First-principles data

When WV₂ (C2/m) is calculated with HSE, the average DOS within approximately ±0.4 eV of the Fermi level is 0.828 states/eV per atom and the max. Γ phonon freq. (computed cell) is 323.1 1/cm.
When Pt (Fm-3m) is measured, the volume is 15.08 Å³/atom (diffraction). When Pt (P6₃/mmc) is calculated with HSE, the average volume per atom is 15 Å3/atom.
We ran LC-ωPBE on CoGaK₂O₄ (Pm) (lattice parameters set to K₂AuCoO₄ values) and found that its net spin moment is 0.0 μB/atom.
When SiSe2 (P6322) is calculated with r²SCAN (remark: doubtful), the ε∞ (isotropic average) is 6.585 and the long-wavelength refractive index n∞ averaged over polarisation directions is 2.566.
When ZnCd₂SeTe₂ (P3m1) is calculated with EV93, the CBM effective mass is 0.12 mₑ.
When TaAu2 (I4/mmm) is calculated with HISS, the lowest Γ-point phonon frequency excluding acoustic modes (imaginary reported as negative) is 123.0 1/cm.
When ZrCu₂Sr₂Se₅ (C2/m) is calculated with HLE16, the hole eff. mass (directional harmonic avg.) is 0.687 mₑ.
We ran LDA on WZn₃N₄ (I4̄2m) (remark: doubtful) and found that its CBM effective mass is 0.62 mₑ.
When Al₆NiRu₅ (P4/mmm) is calculated with r²SCAN, the unit-cell edge length a is 2.981 Å, the lattice parameter c is 17.62 Å, the D_calc is 7.700 g cm⁻³ and the mean nearest-neighbor separation is 2.561 Å.
When SnSi₂Ge₂ (Cm) (under 1 GPa) is calculated with GGA-PBEsol, the computed bandgap energy is 0.2 eV.
We ran evGW0@r²SCAN on MgCN2 (R-3m) and found that its computed bandgap energy is 6.7 eV.
We ran PET-OMat-S (machine-learned potential) on MgCd₂S₂Te (P3m1) and found that its compression modulus is 45 GPa.